Computed values

At the SevenNet-l3i5 (machine-learned potential) level, ScTi2Mn3 in P4/mmm, #123 shows a formation energy from the elements of -0.24 eV/atom.
At the DFT-r2SCAN level, MgCd2Zn2O5 in I-4m2, #119 shows a cell parameter a of 3.344 Å, a c-axis length of 24.19 Å, a density ρ of 5.644 g/cm^3, an average nearest-neighbor distance ⟨dNN⟩ of 2.025 Å, a shortest Cd–X distance (X in the first shell) of 2.196 Å and a longest Cd–neighbour distance in the first coordination sphere of 2.198 Å.
According to PET-OMat-S (machine-learned potential), YSc2Si4 in Immm has a lowest Γ-point phonon frequency excluding acoustic modes (imaginary reported as negative) of 120.8 cm^-1.
At the DFT-HSE06 level, MgGaF5 in C2/c, #15 (-1.2% (100) biaxial strain) shows a calculated VBM–CBM gap of 7.88 eV.
At the DFT-PBEsol level, CsGeBiI6 in P-31m, #162 shows an orientationally averaged effective hole mass (harmonic average) of 1.192 m0, a frequency of the highest optical mode at Γ in the computed cell of 167.5 cm^-1 and an energy relative to the ordered P312 structure of 44.92 meV atom⁻¹.
At the r2SCAN+D3(BJ) level, zirconium triselenide (ZrSe3) in Cmcm, #63 shows an average volume per atom of 24.3 A^3/atom. In the lab, ZrSe3 (P21/m) shows a volume of 23.74 Å³/atom (diffraction).
At the HSE06+D3(BJ) level, C12H16NiO2Te8 in P-1 shows a calculated VBM–CBM gap of 0.00 eV.
According to SevenNet-l3i5 (machine-learned potential), W2HfVN4 in R3m, #160 (remark: doubtful: it relaxed to a cell whose proportions differ from the given one's by over 8%) has a lowest Γ-point phonon frequency excluding acoustic modes (imaginary reported as negative) of -186.9 cm^-1.
According to DFT-HSE06, Rb3TaTe4 in I-43m, #217 (+2.4% (001) biaxial strain) has a calculated lowest direct bandgap of 2.099 eV, an orientationally averaged effective hole mass (harmonic average) of 0.912 m0, a strain-induced change in total energy of 4.440 meV atom⁻¹ and a mean biaxial stress (tension positive) of 0.578 GPa.
According to rVV10, Na2H11PO8 in Pmn2_1, #31 (+1.5% axial strain in the [100] direction) (remark: without LO-TO splitting) has a highest-frequency Γ mode without LO–TO splitting of 3441 cm^-1.
At the HSE06@PBE level, NaBaHfNbO6 in F-43m, #216 shows a calculated VBM–CBM gap of 4.33 eV.
According to DFT-r2SCAN, AgAlGeO4 in I-4, #82 has a cell parameter a of 5.087 Å, a c-axis length of 23.24 Å, a density ρ of 4.497 g/cm^3, an average nearest-neighbor distance ⟨dNN⟩ of 1.816 Å, a shortest Al–X distance (X in the first shell) of 1.735 Å and a longest Al–neighbour distance in the first coordination sphere of 1.788 Å.